With r²SCAN, we obtain for TaHfGe (Pnma) a Ta–Ge nearest-neighbor distance of 2.63 Å and a Hf–Ge nearest-neighbor distance of 2.77 Å.
Calculations on Ag<sub>2</sub>BaGeSe<sub>4</sub> (I222) with r²SCAN+rVV10 yield a m*<sub>DOS</sub> (electrons) of 0.44 m0, an effective density of states for electrons at room temperature of 7.3e+18 cm^-3, a gap to the next-higher conduction band of 1.68 eV, a m<sub>h</sub>* of 0.38 m0, a m<sub>h</sub>* (DOS) of 0.38 m0 and a VB effective density of states at room temperature of 6e+18 cm^-3.
With r²SCAN, we obtain for CuNb<sub>3</sub>N (Cmcm) a L* of 80, a colour parameter a* of 0.00, a b* value of 3 and a chroma (C*<sub>ab</sub>) of 3.
With r²SCAN+rVV10 shifted to the HSE06 gap, we obtain for ThAgRbSe<sub>3</sub> (Cmcm) a threshold energy for direct absorption of 1 per micrometer of 3.07 eV, a theoretical onset energy in excess of the band gap E<sub>g</sub> of 0.30 eV, a threshold energy for direct absorption of 10 per micrometer of 3.55 eV, an α at 589 nm (direct transitions only) of 0.00 per μm and an ideal solar cell efficiency for a 0.5 μm thick absorber with direct absorption only of 4.2 %.
Calculations on SrGaGe (P-6m2) with r²SCAN yield an unscreened Drude plasma frequency ħω_p of 4.47 eV, a smallest eigenvalue of the unscreened plasma frequency tensor of 3.14 eV, a lowest plasmon excitation energy of 12.72 eV, an interband transition threshold of 0.34 eV, a solar absorptance of an opaque sample of 54 % and a daylight transmission at 10 nm thickness of 35 %.
With r²SCAN, we obtain for lanthanum monogermanide (Cmcm) an unsigned quadrupole coupling constant (QCC) of Ge of 51.6 MHz and a highest NQR transition frequency for Ge of 8.45 MHz.
With r²SCAN, we obtain for Al<sub>2</sub>Au<sub>2</sub>Y (P4/nmm) a real relative permittivity (n² − k²) at 633 nm of -5.5 and an ε<sub>2</sub> at 633 nm of 11.
Calculations on CmH<sub>2</sub>Cl (P-3m1) with r²SCAN+rVV10 yield a conduction-band effective mass of 4.80 m0.
With r²SCAN shifted to the HSE06 gap, we obtain for GaInBi<sub>2</sub>O<sub>6</sub> (P2<sub>1</sub>/c) a refractive index along the b axis at 589 nm of 2.45, a refractive index at 589 nm at 11° to the c axis of 2.47 and a refractive index n at 24° from [100] (λ = 589 nm) of 2.49.
Calculations on AuCu<sub>2</sub>SiSe<sub>4</sub> (I-42m) with r²SCAN yield a reflectance at a wavelength of 450 nm of 25 %, a reflectance at a wavelength of 550 nm of 27 %, a reflectance at a wavelength of 633 nm of 19 % and a reflectance at a wavelength of 650 nm of 18 %.
Calculations on RuP<sub>2</sub>O<sub>7</sub> (P-1) with r²SCAN yield a conduction-band effective mass of 6.30 m0.
Calculations on PtSiBi (C2/m) with r²SCAN yield a reflectance at a wavelength of 450 nm of 53 %, a reflectance at a wavelength of 550 nm of 57 %, a reflectance at a wavelength of 633 nm of 56 % and a reflectance at a wavelength of 650 nm of 57 %.
With r²SCAN, we obtain for Sn<sub>5</sub>Ca (Cmmm) a reflectance at a wavelength of 450 nm of 73 %, a reflectance at a wavelength of 550 nm of 74 %, a reflectance at a wavelength of 633 nm of 77 % and a reflectance at a wavelength of 650 nm of 77 %.
Calculations on La3Ag4In2 (C2/m) with r²SCAN yield a reflectance at a wavelength of 450 nm of 45 %, a reflectance at a wavelength of 550 nm of 57 %, a reflectance at a wavelength of 633 nm of 62 % and a reflectance at a wavelength of 650 nm of 63 %.
Measurements on Tl4Ta2Se11 (P-1) find a volume of 28.08 Å³/atom (diffraction). Calculations on Tl4Ta2Se11 (P-1) with r²SCAN+rVV10 yield a cell volume per atom of 28.1 Å3/atom.
With r²SCAN, we obtain for AlBa<sub>3</sub>Sb<sub>2</sub>O<sub>9</sub> (P-3m1) a Ba-5d N(E<sub>F</sub>) per eV per Ba atom of 0.001, an Al-3p N(E<sub>F</sub>) per eV per Al atom of 0.021, a Sb-5s N(E<sub>F</sub>) per eV per Sb atom of 0.17, a Sb-5p N(E<sub>F</sub>) per eV per Sb atom of 0.026 and an O-2p N(E<sub>F</sub>) per eV per O atom of 0.041.
Calculations on CuPtSr<sub>3</sub> (P2<sub>1</sub>/m) with r²SCAN yield an average atomic basin volume of strontium from Bader analysis of 26.8 Å³, an average atomic basin volume of platinum from Bader analysis of 44.2 Å³ and an average atomic basin volume of copper from Bader analysis of 39.4 Å³.
Calculations on C9H6O3W (P21/m) with r²SCAN+rVV10 yield a heat of formation of -0.24 eV atom⁻¹.
Calculations on Ba2Pd7 (R-3m) with r²SCAN yield a cell volume per atom of 20.1 Å3/atom.
With r²SCAN+U, we obtain for WCrYO<sub>6</sub> (P-31c) a heat of formation of -2.80 eV atom⁻¹.
Calculations on Chevrel-phase Mo<sub>6</sub>BaS<sub>8</sub> with r²SCAN yield a L* of 71, a colour parameter a* of -5, a b* value of 2 and a chroma (C*<sub>ab</sub>) of 5.
In experiments on FeSO4 (Pnma), the volume is 11.81 Å³/atom (293 K, diffraction). With r²SCAN+U, we obtain for alpha-iron(II) sulfate a cell volume per atom of 11.9 Å3/atom.
Calculations on CeFeSi (P4/nmm) with r²SCAN yield an Im ε<sub>inter</sub> at ħω = 0.5 eV of 53, an Im ε<sub>inter</sub> at ħω = 0.75 eV of 47, an Im ε<sub>inter</sub> at ħω = 1 eV of 40, an Im ε<sub>inter</sub> at ħω = 1.25 eV of 28, an Im ε<sub>inter</sub> at ħω = 1.5 eV of 22 and an Im ε<sub>inter</sub> at ħω = 2 eV of 16.
Calculations on SnCa<sub>2</sub>SrS<sub>4</sub> (P2/m) with r²SCAN+rVV10 shifted to the HSE06 gap yield a refractive index in the long-wavelength limit of 2.47, a high-frequency dielectric constant ε<sub>∞</sub> of 6.09, a refractive index at a wavelength of 589 nm of 2.65, a long-wavelength refractive-index anisotropy of 0.034, a birefringence value (Δn) at λ = 589 nm of 0.042 and a threshold energy for direct absorption of 1 per micrometer of 2.80 eV.
Calculations on Ga<sub>2</sub>ZnAg (P4/mmm) with r²SCAN yield an unscreened Drude plasma frequency ħω_p of 10.06 eV, a smallest eigenvalue of the unscreened plasma frequency tensor of 9.58 eV, a lowest plasmon excitation energy of 13.43 eV, a plasmonic quality factor −ε<sub>1</sub>/ε<sub>2</sub> at 633 nm of 1.3, a solar absorptance of an opaque sample of 14 % and a daylight transmission at 10 nm thickness of 14 %.
Calculations on CrBa<sub>3</sub>O<sub>6</sub> (Cmc2<sub>1</sub>) with r²SCAN yield an average atomic basin volume of barium from Bader analysis of 27.3 Å³, an average atomic basin volume of chromium from Bader analysis of 7.5 Å³ and an average atomic basin volume of oxygen from Bader analysis of 18.7 Å³.
With r²SCAN, we obtain for Y<sub>5</sub>AsS<sub>4</sub> (Immm) a daylight transmission at 10 nm thickness of 84 %, a width of the hyperbolic region of 0.00 eV and an absorptive part ε<sub>2</sub> of the interband dielectric function averaged from 800 to 2500 nm of 4.5.
With r²SCAN, we obtain for AuFe<sub>4</sub>V (F-43m) an unscreened Drude plasma frequency ħω_p of 4.05 eV, a lowest plasmon excitation energy of 11.15 eV, a solar absorptance of an opaque sample of 38 %, a daylight transmission at 10 nm thickness of 18 % and an absorptive part ε<sub>2</sub> of the interband dielectric function averaged from 800 to 2500 nm of 49.
Calculations on Hf<sub>3</sub>CeO<sub>8</sub> (P1) with r²SCAN yield a K of 208 GPa.
Calculations on AuNiAgO<sub>4</sub> (Imma) with r²SCAN+U yield a bulk resistivity times mean free path along the axis where the product is largest of 148 ×10⁻¹⁶ Ω m² and a current spin polarisation P of 2 %.
With r²SCAN, we obtain for Ta<sub>2</sub>La<sub>2</sub>O<sub>5</sub>Se<sub>2</sub> (I4/mmm) a principal EFG component V<sub>zz</sub> at the La site of 7.59 ×10²¹ V/m², an asymmetry parameter η of the La EFG tensor of 0.00, an unsigned quadrupole coupling constant (QCC) of La of 37.8 MHz, a highest NQR transition frequency for La of 8.10 MHz, a principal EFG component V<sub>zz</sub> at the Ta site of 9.42 ×10²¹ V/m² and an asymmetry parameter η of the Ta EFG tensor of 0.00.
Calculations on Ga<sub>3</sub>MnSr (I-4m2) with r²SCAN yield a mean atoms-in-molecules (AIM) charge on Sr of 1.36 e, a mean atoms-in-molecules (AIM) charge on Mn of 0.37 e and a mean atoms-in-molecules (AIM) charge on Ga of -0.57 e.